Computed values

[HSE06] GaCl3 (C2/m): lattice constant a = 12.890 Å, lattice constant b = 7.516 Å, lattice constant c = 7.615 Å, cell angle β = 127.86 degrees
[HSE06 with spin-orbit coupling] Cd3Cs2Te4 (Ibam, no. 72), on the r2SCAN+rVV10 structure: calculated band gap = 2.24 eV [observed: band gap = 2.45 eV (direct)]
[an optimally tuned hybrid with spin-orbit coupling] orthorhombic Nb2Bi2SrO9, on the r2SCAN structure: calculated band gap = 4.05 eV [observed: band gap = 3.43 eV (orthorhombic)]
[PBE0] La3Te4 (I-43d, no. 220): formation energy = -1.85 eV per atom
[PBE0] KAg2PS4 (I-42m), on the r2SCAN structure: calculated least direct gap = 3.51 eV
[vdW-DF-cx] IrGe (Pnma, no. 62): volume = 15.5 Å³ per atom [observed: volume = 15.37 Å³/atom (diffraction)]
[r²SCAN-L] L21 GaHfPd2: formation energy = -0.67 eV per atom
[vdW-DF-cx] rock-salt NaI: volume = 33.8 Å³ per atom [observed: volume = 33.90 Å³/atom (diffraction)]